Simulation summary

- GaSrAsTe in Cmc21: r2SCAN meta-GGA high-frequency dielectric constant 9.21, wavenumber of the lowest optical phonon at the Γ point 40 cm^-1, ω_max(Γ) with LO–TO splitting 250 cm^-1, mean polar phonon frequency 105 cm^-1
- DyLuNi3P3O in P4/nmm: r2SCAN, with independent particles 193 nm k value of the film 1.35, film refractive index at 193 nm 2.26
- TaKSe2 in P63/mmc: HSE06 hybrid DFT E_form -1.1 eV atom⁻¹
- TeO2 in P212121: HSE06 hybrid DFT calculated minimum vertical gap between the valence and conduction bands 4.41 eV [measured: TeO2 (alpha-TeO2 (paratellurite), P41212): smallest direct gap = 3.79 eV (powder, diffuse reflectance spectroscopy)]